DFT results

Ba2TiTaO6 (P4/mmm); MACE-MPA-0 (machine-learned potential); wavenumber of the lowest-lying optical phonon at the Brillouin zone centre (negative if imaginary): -87.29 cm⁻¹
AgNO3 (R-3c); DFT (PBEsol); crystallographic density D_x: 4.439 g/cm³; nearest-neighbor distance averaged over all atoms: 1.496 Å; unit-cell parameter a: 5.091 Å; unit-cell parameter c: 16.99 Å; avg. NN distance at the Ag site (6 neighbors): 2.407 Å [measured: a = 5.174, c = 17.018 Å (calcite type (NaNO3 structure), hexagonal cell, 483 K); AgNO3 (Pbca): density 4.352 g/cm³ (given as specific gravity)]
Nb2WCN2 (P3m1), -1.6% axial strain in the [0001] direction; DFT (PBE); electronic density of states near the Fermi level (within about 0.2 eV): 0.214 states/eV per atom; strain-induced change in total energy: 6.720 meV/atom; σ_uniaxial (tensile > 0): -12.05 GPa
PtZrSe4, sheet; DFT (r2SCAN); valence band maximum below the vacuum level: 5.24 eV
α-quartz GeO2 (P3221); DFT (PBEsol) (remark: doubtful); hole eff. mass (directional harmonic avg.): 5.210 mₑ
α-LiAlO2 (R-3m); DFT (PBEsol); unit-cell parameter a: 2.803 Å; unit-cell parameter c: 14.19 Å; crystallographic density D_x: 3.401 g/cm³; nearest-neighbor distance averaged over all atoms: 1.962 Å; min. Li–1NN distance: 2.102 Å; maximum first-shell bond length around lithium: 2.102 Å [measured: a = 2.801, c = 14.214 Å (α, NaHF2 type), density 3.4 g/cm³ (α, theoretical density)]
Li2GeTeO6 (R3); PBE+D3(BJ); computed lowest direct band-gap energy E_dir: 1.781 eV [measured: band gap 4.65 eV (powder, diffuse reflectance)]
K2S (Pnma); HSE06@PBE; computed lowest direct band-gap energy E_dir: 3.425 eV
Ba2MnCoO6 (P4/mmm); PBE+U; net magnetic moment μ: 0.68 μB per atom
α-BiF3; DFT (PBE); wavenumber of the lowest-lying optical phonon at the Brillouin zone centre (negative if imaginary): -141.0 cm⁻¹
Cd3PAs (Pmm2), same cell size and shape as Cd3PSb; DFT (PBE); electronic density of states near the Fermi level (within about 0.2 eV): 0.160 states/eV per atom
FeNiB (Ima2), +3.6% biaxial strain in the (001) plane; DFT (PBE); electronic density of states near the Fermi level (within about 0.2 eV): 0.691 states/eV per atom; spin polarization ratio near the Fermi energy: -47.84 %; maximum spin magnetic moment on a single atom: 2.218 Bohr magnetons; strain-induced change in total energy: 23.09 meV/atom; direction-averaged in-plane stress σ_ip (positive for tension): 11.81 GPa
Al2AsSb (R3m); PBE+D3(BJ); computed lowest direct band-gap energy E_dir: 0.481 eV
GeSi2O6 (C2), -0.5% equibiaxial strain in (001); DFT (PBEsol); volume: 13.0 Å³/atom
Hf4Nb (P-3m1); DFT (PBEsol); electronic density of states near the Fermi level (within about 0.2 eV): 0.891 states/eV per atom
Pd2Au3In2Sn3 (P2/m); DFT (PBEsol); electronic density of states near the Fermi level (within about 0.2 eV): 0.404 states/eV per atom
B82 Ni2In, P = 2 GPa; DFT (r2SCAN) (remark: doubtful); electronic density of states near the Fermi level (within about 0.2 eV): 0.607 states/eV per atom
In4Ga4SSe7 (P3m1); revPBE+D3(BJ); CBM effective mass: 0.13 mₑ
GaAlAsSb (R3m), -1.5% equibiaxial strain in (0001); DFT (PBEsol); out-of-plane strain ε_⊥ for the (0001) orientation: 0.784 %
Ti4S4Se3Te (P3m1); PBE+D3(BJ); volume: 20.0 Å³/atom
TiNbVN3 (Imm2); DFT (PBE); unit-cell parameter a: 3.005 Å; lattice constant b: 4.287 Å; unit-cell parameter c: 9.110 Å; crystallographic density D_x: 6.614 g/cm³; nearest-neighbor distance averaged over all atoms: 2.101 Å
stannite-type Cu2ZnSnSe4; DFT (PBE) (remark: doubtful: it includes the strain energy of another functional's geometry); heat of formation: -0.31 eV atom⁻¹ [measured: Cu2ZnSnSe4 (I-4): formation enthalpy -392 kJ/mol (calorimetry of direct synthesis from the elements)]
open-framework Si (Si24), -1.2% axial strain in the [010] direction; DFT (PBE); computed lowest direct band-gap energy E_dir: 0.549 eV [measured: unstrained Si (Cmcm): smallest direct gap 1.39 eV (powder, optical absorption edge)]
Ti2SiGe (Pmmm); DFT-LDA; wavenumber of the lowest-lying optical phonon at the Brillouin zone centre (negative if imaginary): 81.69 cm⁻¹
W4S3Se4Te (P3m1), P = 0.5 GPa; rev-vdW-DF2; computed band gap: 0.49 eV
Cd2MgS3 (P3m1), +2.4% equibiaxial strain in (0001); WC; hole eff. mass (directional harmonic avg.): 0.419 mₑ
TiO2(B) (C2/m); SevenNet-0 (machine-learned potential); volume: 12.2 Å³/atom [measured: TiO2 (P42/mnm): volume 10.41 Å³/atom (diffraction)]
PbHfCSe (P3m1); DFT (PBE) (remark: doubtful: it includes the strain energy of another functional's geometry); heat of formation: 0.02 eV atom⁻¹
CaH2O2, ultrathin sheet, in-plane ε_xx = ε_yy = +1.5%; DFT (PBEsol); conduction band minimum below the vacuum level: 0.34 eV
Al4AsP3 (P-43m); DFT (PBE); C44: 59.52 GPa; polycrystalline Poisson's ratio ν (Hill average): 0.253; theoretical Vickers hardness (H_v, empirical model): 6.986 GPa; longitudinal sound velocity v_l (polycrystalline): 7.255 km/s; transverse elastic wave velocity in the polycrystal: 4.174 km/s; Debye temperature derived from elastic moduli: 495.9 K
NbW (P21/m); DFT (PBEsol) (remark: doubtful: it includes the strain energy of another functional's geometry); heat of formation: -0.05 eV atom⁻¹
ZrWO5 (I4mm); DFT (r2SCAN) (remark: doubtful: it includes the strain energy of another functional's geometry); heat of formation: -2.71 eV atom⁻¹